A15 Nb₃Pt, Mn-on-Pt substitution, 1 in 8 by DFT-r2SCAN → lattice constant a 5.160 Å, mean dopant-site bond length (CN = 12) 2.832 Å, relative variation of the volume per atom -0.642 %
Cd3 Hg3 S5 Te1 (space group P3m1) by DFT-r2SCAN → lattice constant a 4.251 Å, lattice constant c 20.85 Å
Ga1 In2 Zr3 (space group P4/mmm) by DFT-r2SCAN → lattice constant a 3.113 Å, lattice constant c 12.91 Å, crystallographic density Dx 7.607 g/cm3, ⟨dNN⟩ 3.020 Å, average distance between Ga and its 12 nearest neighbours 2.989 Å
Ge1 Ru2 Ta1 (space group I4/mmm) by DFT-r2SCAN → lattice constant a 4.150 Å, lattice constant c 6.808 Å, crystallographic density Dx 12.91 g/cm3, ⟨dNN⟩ 2.684 Å, minimum nearest-neighbour distance 2.684 Å
La1 Lu2 O7 Ta1 (space group Cmcm), Nb-on-Ta substitution, 1 in 4 by DFT-r2SCAN → lattice constant a 7.462 Å, b 10.45 Å, lattice constant c 7.531 Å, mean dopant-site bond length (CN = 6) 1.989 Å, relative variation of the volume per atom -0.032 %
CaCo3V4O12 (space group Im-3) by DFT-r2SCAN → lattice constant a 7.314 Å; vs expt.: a = 7.343 Å
As1 Ga2 P1 (space group Pm), S-on-P substitution (site 1 of 4), 1 in 8 by DFT-r2SCAN → lattice constant a 6.827 Å, b 3.965 Å, lattice constant c 13.04 Å, mean dopant-site bond length (CN = 4) 2.471 Å, relative variation of the volume per atom 1.236 %
Cu1 Pt7 (space group Fm-3m), Ag-on-Cu substitution, 1 in 4 by DFT-PBEsol → lattice constant a 7.785 Å, mean dopant-site bond length (CN = 12) 2.793 Å, relative variation of the volume per atom 0.871 %
Al1 Ga3 N3 P1 (space group R3m), O-on-N substitution, 1 in 12 by DFT-r2SCAN → lattice constant a 6.727 Å, lattice constant c 8.271 Å, mean dopant-site bond length (CN = 4) 2.259 Å, relative variation of the volume per atom 1.150 %
W3Cr2N5 (space group P-6m2), Ti substituting for W (site 2 of 2), 1 in 12 by DFT-r2SCAN → lattice constant a 2.807 Å, lattice constant c 13.70 Å, mean dopant-site bond length (CN = 6) 2.165 Å, relative variation of the volume per atom -0.348 %
MgSc2Sn (space group P4/mmm) by DFT-r2SCAN → lattice constant a 4.539 Å, lattice constant c 4.310 Å
LiFeSiO4 (space group Pc), Ni substituting for Li, 1 in 4 by DFT-r2SCAN → lattice constant a 4.965 Å, b 5.473 Å, lattice constant c 7.847 Å, mean dopant-site bond length (CN = 4) 1.994 Å, relative variation of the volume per atom 0.022 %
B2 ruthenium monosilicide, Pd-on-Ru substitution, 1 in 16 by DFT-r2SCAN → lattice constant a 2.923 Å, mean dopant-site bond length (CN = 8) 2.576 Å, relative variation of the volume per atom 0.977 %
In2 Pd3 Pt1 Y2 (space group P3m1), Cd-on-In substitution (next to 6 Pd), 1 in 8 by DFT-r2SCAN → lattice constant a 4.570 Å, lattice constant c 8.951 Å, mean dopant-site bond length (CN = 6) 2.765 Å, relative variation of the volume per atom -0.070 %
Co2 Fe2 Ga2 Ir1 Ni1 (space group P-4m2), Cu-on-Ni substitution, 1 in 4 by DFT-PBEsol → lattice constant a 3.999 Å, lattice constant c 5.966 Å, mean dopant-site bond length (CN = 12) 2.595 Å, relative variation of the volume per atom 0.499 %
HfZrNbN3 (space group P-6m2), Ti substituting for Hf, 1 in 8 by DFT-r2SCAN → lattice constant a 3.089 Å, lattice constant c 16.46 Å, mean dopant-site bond length (CN = 6) 2.226 Å, relative variation of the volume per atom -0.690 %
titanite-type CaGe₂O₅ (space group C2/c), Se-on-Ge substitution (6-fold site), 1 in 8 by DFT-r2SCAN → lattice constant a 6.615 Å, b 8.851 Å, lattice constant c 6.962 Å, mean dopant-site bond length (CN = 6) 2.029 Å, relative variation of the volume per atom 2.495 %
Cu2ZnAlSe4 (space group I-42m), Sn substituting for Al, 1 in 4 by DFT-r2SCAN → lattice constant a 5.561 Å, lattice constant c 11.36 Å, mean dopant-site bond length (CN = 4) 2.571 Å, relative variation of the volume per atom 1.664 %
anti-CdI2-type dititanium oxide, H-on-O substitution, 1 in 9 by DFT-r2SCAN → lattice constant a 2.959 Å, lattice constant c 4.790 Å, mean dopant-site bond length (CN = 6) 2.146 Å, relative variation of the volume per atom -0.029 %
Hf1 S1 Se1 (space group P-1), P-on-S substitution, 1 in 12 by r2SCAN+D3(BJ) → lattice constant a 6.375 Å, b 7.022 Å, lattice constant c 7.050 Å, mean dopant-site bond length (CN = 3) 2.523 Å, relative variation of the volume per atom -1.162 %
Co1 Ni1 Si3 Ta1 (space group R3m), In-on-Si substitution (next to 3 Co and 1 Ni), 1 in 12 by DFT-r2SCAN → lattice constant a 3.887 Å, lattice constant c 19.72 Å, mean dopant-site bond length (CN = 4) 2.477 Å, relative variation of the volume per atom 3.255 %
Fe6SnSi (space group P4/mmm), Al substituting for Fe (8-fold site), 1 in 24 by DFT-PBEsol → lattice constant a 3.957 Å, lattice constant c 5.997 Å, mean dopant-site bond length (CN = 8) 2.419 Å, relative variation of the volume per atom -0.050 %
Ge3 Pd2 (space group Pnma), Co-on-Pd substitution (6-fold site), 12.5% Co by DFT-r2SCAN → lattice constant a 16.72 Å, b 3.179 Å, lattice constant c 6.307 Å, mean dopant-site bond length (CN = 6) 2.368 Å, relative variation of the volume per atom -2.688 %
TiIrCoGe (space group I-4m2) by DFT-r2SCAN → lattice constant a 3.873 Å, lattice constant c 7.090 Å
H2 Hf1 Te1 (space group R3m) by DFT-r2SCAN → lattice constant a 3.582 Å, lattice constant c 14.94 Å
Hf2 Se10 V2 Zr1 (space group C2/m), P-on-Se substitution (next to 2 Hf and 1 V), 10% P by r2SCAN+D3(BJ) → lattice constant a 13.65 Å, b 3.607 Å, lattice constant c 13.87 Å, mean dopant-site bond length (CN = 3) 2.467 Å, relative variation of the volume per atom -2.411 %
Cd1 Na2 Se4 Sn1 (space group I-42m) by DFT-HSE06 → lattice constant a 7.733 Å, lattice constant c 6.881 Å, crystallographic density Dx 4.787 g/cm3, ⟨dNN⟩ 2.736 Å, average distance between Cd and its 4 nearest neighbours 2.708 Å
Cl2 H1 Na1 (space group C2/m) by DFT-HSE06 → lattice constant a 7.444 Å, b 4.299 Å, lattice constant c 6.392 Å, crystallographic density Dx 1.672 g/cm3, ⟨dNN⟩ 1.873 Å, average distance between Na and its 6 nearest neighbours 2.847 Å
D019 WIr3 (space group P63/mmc), Co substituting for W, 1 in 6 by DFT-r2SCAN → lattice constant a 5.488 Å, lattice constant c 4.393 Å, mean dopant-site bond length (CN = 12) 2.731 Å, relative variation of the volume per atom -0.808 %
Cu1 Ga2 Rh4 Zn1 (space group P4/mmm), Pb-on-Ga substitution (site 2 of 2), 1 in 8 by DFT-r2SCAN → lattice constant a 4.239 Å, lattice constant c 6.010 Å, mean dopant-site bond length (CN = 8) 2.675 Å, relative variation of the volume per atom 2.239 %
Ge1 Si6 Sn3 (space group Cm) by DFT-PBEsol → lattice constant a 7.084 Å, b 4.090 Å, lattice constant c 16.93 Å
Ag2SiSe3 (space group Cm) by DFT-r2SCAN → lattice constant a 7.405 Å, b 12.08 Å, lattice constant c 3.883 Å, crystallographic density Dx 5.400 g/cm3, ⟨dNN⟩ 2.398 Å, average distance between Ag and its 4 nearest neighbours 2.648 Å